Calculated properties

Crystal, Space group, System, measured, Theory, Cell volume per atom [A^3/atom]
Ca2CrSbO6, C2/m, spins parallel, -, WC, 11.6
HfZrMg4, Immm, -, -, r2SCAN, 21.8
rhombohedral KSbTe2, R3m, -, -, r2SCAN, 36.1
cubic Sr4SO3, P-43m, -, -, MS-B86bl, 25.7
Cs2NaLi2Br5, P1, -3% uniaxial strain along [100], -, PET-OMAD-S+D3(BJ) (machine-learned potential), 29.3
C6H7FO3, P1, at 1 GPa, "C6H7FO3 (P1) at ambient pressure: volume 8.39 Å³/atom (150 K, diffraction)", HSE06+D3, 7.8
triclinic Sc2W2BC2, P1, -, -, HSE03, 13.3
PbGe2SeTe2, Cm, -, -, PET-OMat-S (machine-learned potential), 29.7
trigonal Sn3SeTe2, P-3m1, uniaxial strain ε = -0.5% along [0001], -, LAK, 32.9
tetragonal MgGeAs2, I-42d, pressure: 0.5 GPa, -, HSE06, 24.4
CuNi3Sn3, Cm, -, -, r2SCAN, 16.6
tetragonal BaYPdNiO5, P4mm, pressure: 7.5 GPa, -, PBEsol, 12.1
InCoS2, P63/mmc, -, -, PBEsol, 18.1
monoclinic TaWMoS6 (tantalum tungsten molybdenum sulfide), Cm, -, -, r2SCAN+D3(BJ), 18.2
V4MoSi3C8, P3m1, -, -, PET-OMat-S (machine-learned potential), 11.3
trigonal SrAlGeH, P3m1, -, -, MS2, 19.4
trigonal Na2SrO2 (sodium strontium oxide), P-3m1, -, -, r2SCAN, 15.0
cubic HfNbF6 (hafnium niobium fluoride), Fm-3m, -, -, r2SCAN, 17.7
rhombohedral intermetallic Pd2Co3Ni2, R3m, biaxially strained by -3% in the (11-20) plane, -, EAM (force field), 12.0
orthorhombic CuSn2Te3 (copper tin telluride), Immm, uniaxial strain ε = +3.6% along [100], -, PET-OMAD-S (machine-learned potential), 26.8
tetragonal intermetallic Rh2CoNiAl4, P4/mmm, -, -, r2SCAN, 12.4
orthorhombic TlOI, Pmmn, -, -, r2SCAN+D3(BJ), 26.0
PtCu3Al6, P3m1, -, -, PET-OMat-S (machine-learned potential), 15.3
Ti3SiO, Cmcm, -, -, SevenNet-0 (machine-learned potential), 13.0
ZrTiVN3, P3m1, -4.5% biaxial strain in the (11-20) plane, -, PBEsol, 9.3
NbW2Al6, C222, -, -, OFR2, 15.5
rhombohedral KAg2AsCl6, R-3, -, -, PBEsol, 27.9
Co5Al3, Cmmm, -, -, PBEsol, 11.1
rhombohedral Ga2Al2BAs5, R3m, uniaxial strain ε = -3.6% along [0001], -, r2SCAN, 20.6
rhombohedral intermetallic Co2Pt3Ni2, R3m, -, -, EAM (force field), 12.8
Hf4Pt4InGaSb2, I-4, -, -, PBEsol, 20.5
cubic intermetallic CoIn, Pm-3m, -, -, SevenNet-0 (machine-learned potential), 15.3